[r²SCAN] BaCuAgVS4 (C2, No. 5): ΔHf = -1.09 eV per atom
[r²SCAN] Pb3C2Ge (Imm2, No. 44): ΔHf = 1.08 eV per atom
[PBEsol] YIn2BiSeS3 (Pm, No. 6): ΔHf = -0.87 eV per atom
[HSE06] Au2CdSnS4 (I-42m, No. 121): ΔHf = -0.25 eV per atom
[r2SCAN+rVV10] CaSc2TiO6 (R-3, No. 148): ΔHf = -3.61 eV per atom
[LDA] W3Ge4Si2 (C222) (remark: doubtful: it includes the strain energy of another functional's geometry): ΔHf = -0.03 eV per atom
[HSE06] CaCuB (P-6m2, No. 187) (remark: doubtful: it includes the strain energy of another functional's geometry): ΔHf = 0.29 eV per atom
[r²SCAN] TaNbW2BC (P1, No. 1): ΔHf = -0.36 eV per atom
[vdW-DF3-opt1] L21 NbRu2Al: ΔHf = -0.64 eV per atom
[SevenNet-l3i5 (machine-learned potential)] MnCo2Sn3 (Cmmm, No. 65): ΔHf = -0.12 eV per atom
[WC] TaTi3C4 (Pm-3m): ΔHf = -0.94 eV per atom
[PBEsol] ScAgHfS4 (Imma, No. 74): ΔHf = -1.44 eV per atom
[r2SCAN+D3(BJ)] Sc6S2Se2Te5 (C2/m, No. 12): ΔHf = -1.68 eV per atom
[r²SCAN] HfZrIr2As2 (P-4m2): ΔHf = -1.04 eV per atom
[MACE-MPA-0+D3(BJ) (machine-learned potential)] YBr3 (C2/m): ΔHf = -2.20 eV per atom; vs observed: YBr3 (R-3): formation enthalpy = -845.6 kJ/mol (298 K, solution calorimetry in 4 N HX)
[vdW-DF3-opt1] Al2Cl2I3Br (P1, No. 1): ΔHf = -1.28 eV per atom
[MS0] Cs2NaAlF6 (Fm-3m): ΔHf = -3.22 eV per atom
[r2SCAN+D3(BJ)] SrHfV2O8 (P-3m1): ΔHf = -3.06 eV per atom
[HSE06] LaLi2InO4 (P-3m1, No. 164): ΔHf = -2.15 eV per atom
[AM05] LaAg3Al2 (Cmmm, No. 65): ΔHf = -0.36 eV per atom
[HSE06] LaPdPb2Si (I4mm, No. 107): ΔHf = -0.53 eV per atom
[HSE06] TaCo3Zn2 (P4/mmm, No. 123) (remark: doubtful: the cell isn't fully relaxed): ΔHf = -0.15 eV per atom
[SCAN+rVV10] AgCuFe2O4 (P-6m2) (remark: doubtful: it includes the strain energy of another functional's geometry): ΔHf = -0.99 eV per atom
[mBEEF] HfZr3Zn2 (P4mm, No. 99): ΔHf = -0.21 eV per atom
[PBEsol] Zr4InGa (C2/m, No. 12): ΔHf = -0.34 eV per atom
[SevenNet-l3i5 (machine-learned potential)] PdAlO2 (P63/mmc): ΔHf = -1.94 eV per atom
[HSE06] Zr5Mo (Cmmm, No. 65): ΔHf = 0.03 eV per atom
[HSE06] NiPd4Al5 (P4/mmm, No. 123) (remark: doubtful: it includes the strain energy of another functional's geometry): ΔHf = -0.97 eV per atom
[r2SCAN+D3(BJ)] β-SeO2: ΔHf = -0.73 eV per atom; vs observed: SeO2 (P42/mbc): formation enthalpy = -225 kJ/mol (298 K, Kubaschewski thermochemical tables)
[r²SCAN] NaLaTi2O6 (R3, No. 146): ΔHf = -3.32 eV per atom
[LDA] AlIn3P3As (Pm, No. 6): ΔHf = -0.28 eV per atom
[BEEF-vdW] NiSi (Fm-3m): ΔHf = 0.06 eV per atom; vs observed: NiSi (Pnma): formation enthalpy = -89.9 kJ/mol, or -0.466 eV/atom (298 K)